DFT results

When ScRhBi (F-43m) is calculated with r2SCAN, the intrinsic resistivity at 300 K is 30.4 uOhm cm. When Ni2InSb (Pmma) is calculated with r2SCAN, the intrinsic resistivity at 300 K is 9.4 uOhm cm. When Sn4As3 (R-3m) is calculated with r2SCAN, the intrinsic resistivity at 300 K is 24.1 uOhm cm. Experiment gives it a resistivity of 34 μΩ cm (single crystal, in the basal plane, 300 K, four-probe). We ran PBEsol on Pd5AlP (P4/mmm) and found that its intrinsic resistivity at 300 K is 13.4 uOhm cm. When Zr2Be3Si (P-6m2) is calculated with PBEsol, the intrinsic resistivity at 300 K is 23.4 uOhm cm. We ran r2SCAN on Y2NS (R-3m) and found that its intrinsic resistivity at 300 K is 31.6 uOhm cm. When SrPt5 (P6/mmm) is calculated with PBEsol, the intrinsic resistivity at 300 K is 15.8 uOhm cm. When MgF (P4/nmm) is calculated with r2SCAN, the intrinsic resistivity at 300 K is 12.5 uOhm cm. We ran PBEsol on K2AcNb3O9 (P4/mmm) and found that its intrinsic resistivity at 300 K is 29.0 uOhm cm. When Ca2Zn2I (P63/mmc) is calculated with r2SCAN, the intrinsic resistivity at 300 K is 33.0 uOhm cm. We ran r2SCAN on antiperovskite Sc3InN (Pm-3m) and found that its intrinsic resistivity at 300 K is 21.5 uOhm cm. We ran PBEsol on LiLaI2 (P-6m2) and found that its intrinsic resistivity at 300 K is 52.7 uOhm cm.